{"compound": "monoclinic YNbO4 (yttrium niobate)", "space_group": "#4", "method": "DFT-PBEsol", "bulk elastic modulus [GPa]": 147}
{"compound": "t-zirconium dioxide(100) surface", "system": "9.0 Å slab", "method": "DFT-PBEsol", "ionization potential [eV]": 5.15}
{"compound": "alpha-tin monosulfide(010) surface", "space_group": "#62", "system": "4.0 Å slab", "method": "DFT-PBE", "electron affinity (EA) [eV]": 3.84, "experiment": "SnS (Pnma): electron affinity 3.65 eV (single crystal, 300 K, XPS and IPES)"}
{"compound": "Al4InGaTe3Se3", "system": "ultrathin sheet", "method": "DFT-r2SCAN", "mixing enthalpy ΔH_mix with respect to In5GaTe3Se3 and Al5GaTe3Se3 in the same 2D structure [meV per atom]": -5.467}
{"compound": "B2 ruthenium aluminide", "space_group": "#221", "system": "As replacing Al, substituted fraction x = 1/16", "method": "DFT-r2SCAN", "N(E) within ~0.4 eV of E_F [states/eV per atom]": 0.640}
{"compound": "tetragonal ordered CdSe0.75Te0.25", "space_group": "#123", "system": "Bi replacing Te, substituted fraction x = 1/4", "method": "DFT-r2SCAN", "lattice constant a [Å]": 4.106, "c [Å]": 11.62, "average nearest-neighbor distance at the 6-coordinate dopant site [Å]": 2.966, "per-atom volume change ΔV/V_0 [%]": 0.403}
{"compound": "orthorhombic Rb2K2SeS4", "space_group": "#35", "method": "DFT-PBE", "cell volume per atom [Å^3/atom]": 33.5}
{"compound": "α-cristobalite-like carbon dioxide(100) surface", "space_group": "#92", "system": "8.2 Å slab", "method": "DFT-PBEsol", "electron affinity (EA) [eV]": 4.33}
{"compound": "trigonal Li5In4(0001) surface", "space_group": "#164", "system": "8.8 Å slab", "method": "DFT-PBEsol", "remark": "doubtful", "WF [eV]": 2.90}
{"compound": "hexagonal TiSiC2(10-10) surface", "space_group": "#186", "system": "5.6 Å slab", "method": "DFT-PBE", "computed E_g^dir [eV]": 1.021}
{"compound": "CuH", "space_group": "P63mc", "system": "neutral O interstitial, 48-atom cell", "method": "DFT-PBEsol", "largest host-atom relaxation distance [Å]": 0.833}
{"compound": "monoclinic InGaAlN3(001) surface", "space_group": "#4", "system": "4.9 Å slab", "method": "PET-OMat-S (machine-learned potential)", "E_surf [J/m^2]": 1.86}
{"compound": "WMoN2", "space_group": "Pmm2", "method": "DFT-PBE", "N(E) within ~0.4 eV of E_F [states/eV per atom]": 0.518}
{"compound": "monoclinic MnFe2Ni3(001) surface", "space_group": "#10", "system": "12.2 Å slab", "method": "DFT-PBEsol", "N(E) within ~0.2 eV of E_F [states/eV per atom]": 0.954, "spin polarization ratio near the Fermi energy [%]": -16.22, "highest spin moment of any atom [μ_B]": 2.858}
{"compound": "Cs2SnBr2I4", "space_group": "I4/mmm", "method": "revPBE", "computed band gap E_g [eV]": 0.50, "experiment": "Cs2SnBr2I4 (alloy, Fm-3m): optical gap 1.4 eV (film, UV-vis-NIR absorption edge)"}
{"compound": "orthorhombic CoNi3Si8", "space_group": "#65", "system": "neutral N interstitial, 24-atom cell, chemical potentials of the pure elements", "method": "DFT-PBEsol", "formation energy [eV]": 1.83}
{"compound": "monoclinic Ge2SiC", "space_group": "#8", "method": "DFT-PBEsol", "cell volume per atom [Å^3/atom]": 17.2}
{"compound": "orthorhombic K2Mg2SbAs", "space_group": "#74", "method": "DFT-PBEsol", "bulk elastic modulus [GPa]": 25}
{"compound": "trigonal ordered WS1.75Se0.25", "space_group": "#156", "system": "neutral S interstitial, simulation box of 48 atoms", "method": "PBE+D3(BJ)", "largest host-atom relaxation distance [Å]": 1.550}
{"compound": "Bi4Sb2Te9", "space_group": "C2/m", "system": "sheet, 2 layers", "method": "rVV10", "electron affinity (EA) [eV]": 4.72}
{"compound": "rhombohedral ordered Mg0.5Zn0.5O", "space_group": "#166", "system": "(0001) biaxial strain ε = -1.6% (a {111} plane of the underlying cubic structure)", "method": "r2SCANh", "computed max. energy gap near E_F [eV]": 4.110, "computed energy separation between the highest filled and lowest empty states [eV]": 4.110, "experiment": "Mg0.5Zn0.5O (alloy): band gap 4.5 eV (film)"}
{"compound": "tetragonal SnS2 (tin disulfide)", "space_group": "#122", "system": "(110) surface, 8.7 Å slab", "method": "DFT-PBE", "⟨d_NN⟩ [Å]": 2.364, "z_max − z_min of the slab's atomic positions [Å]": 8.489, "shortest nearest-neighbor distance [Å]": 2.229}
{"compound": "rhombohedral Ga3AlP3As(11-20) surface", "space_group": "#160", "system": "7.8 Å slab", "method": "SCAN", "ionization potential [eV]": 5.58}
{"compound": "SrAuSi3", "space_group": "I4mm", "system": "(100) surface, 4.5 Å film", "method": "DFT-r2SCAN", "remark": "doubtful", "N(E) within ~0.2 eV of E_F [states/eV per atom]": 0.463}